Formula, Symmetry, Case, observed, Method, Remark, Result
La₄Pd₂Zn₂BC, I4/mmm, uniaxially strained by +2.4% along [100], -, r2SCAN+SOC, -, cell volume per atom 23.5 A^3/atom
ZrNbNiSi3, Amm2, -, -, PBEsol, -, "electronic DOS in a window of about ±0.2 eV centered on the Fermi energy 0.520 states/eV per atom; VRH shear modulus G 74.86 GPa; E_Hill 192.7 GPa; Poisson's ratio (Voigt–Reuss–Hill average) 0.287; polycrystalline longitudinal elastic wave velocity vl 6.493 km/s; speed of sound (shear waves, polycrystal) 3.547 km/s"
Au2CrO2, P-3m1, -, -, r2SCAN, -, lowest zone-center optical phonon frequency (negative if imaginary) 15.81 1/cm
LiLa₂CuO₂S₂, P4̄m2, -, -, r2SCAN, -, unit-cell parameter a 3.999 Å; c lattice constant 8.561 Å; density 5.392 g/cc; mean distance to the closest neighbouring atom 2.385 Å; shortest bond length from O to its first coordination sphere 2.362 Å; longest O–X distance (X = first-shell neighbor) 2.362 Å
FeAsF₆, R3̄, -, -, r2SCAN, not the ground state, total magnetic moment per atom 0.62 Bohr magnetons per atom
LuTaGe₄, Amm2, -, -, HSE06, -, ΔHf -0.36 eV/atom
InAl₃As₂P₂, P3m1, -, -, r2SCAN, -, ΔHf -0.58 eV/atom
NaIr₂, Fd3̄m, -, -, r2SCAN+SOC, -, ΔHf 0.20 eV/atom
Rb₂Ag₂SeTe, P6̄m2, -, -, PBEsol, -, cell volume per atom 31.1 A^3/atom
InAl₂GaSb₄, I4̄, -, -, mBEEF, -, electron effective mass 0.06 m₀
Cs3K2LiSb2, R-3m, -, -, PBEsol, -, "C13 2.81 GPa; C33 31.31 GPa; C44 4.34 GPa; Poisson's ratio (Voigt–Reuss–Hill average) 0.266; polycrystalline longitudinal elastic wave velocity vl 2.434 km/s; speed of sound (shear waves, polycrystal) 1.374 km/s"
CsK₃Cl₄, Cmmm, under biaxial strain of +3% in the (010) plane, -, PBEsol, without LO-TO splitting, highest phonon wavenumber at q = 0 (without LO–TO splitting) 160 1/cm
ZnAl₂Se₄, P4̄2m, uniaxially strained by +0.75% along [110], unstrained ZnAl2Se4 (I-4): volume 23.58 Å³/atom (diffraction), SevenNet-l3i5 (machine-learned potential), -, cell volume per atom 24.7 A^3/atom
Zn₂TeSe, P4̄m2, -, -, r2SCAN, -, cell volume per atom 25.6 A^3/atom
MgZnSn₂O₆, Imm2, -, -, PBEsol, -, electron effective mass 0.27 m₀
Mg₄IrCu, I422, 10 GPa, -, HSE06, -, lowest zone-center optical phonon frequency (negative if imaginary) 129.8 1/cm